Computed values

Formula; Symmetry; Case; Functional; Remark; Result; experiment
ordered Sn₀.₅Ge₀.₅; P6₃mc, #186; neutral antisite Sn on the Ge sublattice, 36-atom cell, Ge-rich; MACE-MPA-0 (machine-learned potential); -; defect formation energy 0.13 eV; -
GaAlO3; R-3; (0001) surface, 17.7 Å film; PBE; doubtful: it includes the strain energy of another functional's geometry; surface energy 1.29 J m-2; -
rock-salt scandium monoselenide; -; -; PBEsol; -; "cell parameter a 5.393 Å; density 5.248 g/cm3; mean nearest-neighbor separation 2.696 Å; minimum nearest-neighbour distance 2.696 Å"; a = 5.437 Å (diffraction)
As2Se3; R-3m; sheet, 2 layers; PBE+D3(BJ); -; E_vac − E_VBM 5.13 eV; -
CoPtSi₄; P4/mmm, #123; -; PBE; -; E_f -0.40 eV per atom; -
GeSiN₂O; Cc, #9; -; PBE+D3(BJ); -; calculated lowest direct bandgap 3.638 eV; -
(100) IrCuAl₄ surface; I422, #97; 6.1 Å film; PET-OMat-S (machine-learned potential); -; surface energy 1.41 J m-2; -
NaLiTa2O6; R3; neutral Ta vacancy (site 1 of 2), 40-atom cell; HSE06@PBE; doubtful; calculated largest eigenvalue gap in the neighborhood of the Fermi level 2.867 eV; -
(100) LiSbF₂Br₂ surface; Pmn2₁, #31; 3.9 Å film; LDA; -; CBM depth below vacuum 4.04 eV; -
ScSbSeTe₂; R3m, #160; neutral missing Se atom, 35-atom cell; PBE+D3(BJ); -; "average displacement of first-nearest-neighbor atoms away from the defect site 0.138 Å; maximum change in position of a host atom 0.139 Å"; -
(100) LaYV₂O₈ surface; I4̄m2, #119; 10.9 Å film; PET-MAD-S 1.6 (machine-learned potential); -; surface energy 0.55 J m-2; -
Th2Al; I4/mcm; (101) surface, 11.2 Å film; r2SCAN; -; work function 3.13 eV; -